Computed values

| Crystal | Space group | Case | observed | Functional | Result |
|---|---|---|---|---|---|
| hcp Ni | P63/mmc | - | Ni (Fm-3m): shear modulus = 80 GPa, ordered moment = 0.62 μB (for Ni, neutron scattering); Ni (fcc, Fm-3m): Young's modulus = 207 GPa (average) | r2SCAN+rVV10 | DOS near E$_{F}$ (about ±0.2 eV) 1.535 states/eV per atom; avg. Fermi velocity v$_{F}$ 2.548 10⁵ m/s; spin polarisation in the vicinity of the Fermi level -81.16 %; arithmetic mean of the Voigt and Reuss shear moduli 91.77 GPa; Young's modulus (Voigt–Reuss–Hill average) 240.5 GPa; maximum spin magnetic moment on a single atom 0.749 Bohr magnetons |
| Al$_{2}$NiAg | Pmma, #51 | - | - | r2SCAN+rVV10 | theoretical bandgap energy 0.00 eV |
| Ti$_{2}$PtCoSi$_{4}$ | Pm, #6 | lattice parameters set to CoPtNi$_{2}$Si$_{4}$ values | - | r2SCAN+rVV10 | DOS near E$_{F}$ (about ±0.2 eV) 0.551 states/eV per atom |
| SnClF$_{3}$ | Cmcm, #63 | at a pressure of 3 GPa | - | DFT (LDA) | cell volume per atom 15.3 Å^3/atom |
| Nb$_{2}$CSe$_{2}$ | R$\bar{3}$m, #166 | (0001)-plane biaxial strain: +2% | - | r2SCAN+D3(BJ) | cell volume per atom 17.7 Å^3/atom |
| Fe$_{3}$Ta | Pm$\bar{3}$m, #221 | - | - | MACE-MPA-0 (machine-learned potential) | cell volume per atom 12.6 Å^3/atom |
| Pt2Pd3Cu | P4/mmm | +1.6% uniaxial strain along [100], other dimensions held | - | DFT-r2SCAN | ⟨d$_{NN}$⟩ 2.693 Å; min. Cu–1NN distance 2.620 Å; distance from copper to the furthest atom in its first coordination sphere 2.810 Å |
| Ag$_{3}$Nb | Fm$\bar{3}$m, #225 | - | - | DFT-r2SCAN | E$_{f}$ 0.39 eV/atom |
| Rb2CuPo2 | Ibam | +1.5% biaxial strain in the (001) plane | - | DFT-r2SCAN | DOS near E$_{F}$ (about ±0.2 eV) 0.907 states/eV per atom; ΔE vs. the undeformed cell 1.685 meV per atom; ⟨σ$_{∥}$⟩ (tension positive) 0.456 GPa |
| ReUB$_{3}$ | P6$_{3}$/mmc, #194 | +3.6% biaxial (0001) strain at constant perpendicular cell length | - | SevenNet-l3i5 (machine-learned potential) | lowest optical phonon frequency at Γ (imaginary shown as negative) 87.40 1/cm |
| C$_{8}$H$_{6}$Cl$_{4}$ | P$\bar{1}$, #2 | lattice parameters set to C$_{8}$H$_{6}$Br$_{4}$ values | - | PBE0 | theoretical minimum direct band gap 5.242 eV |
| AuMoZr$_{2}$ | P4/mmm, #123 | - | - | DFT-r2SCAN | Debye temperature (elastic) 249.9 K |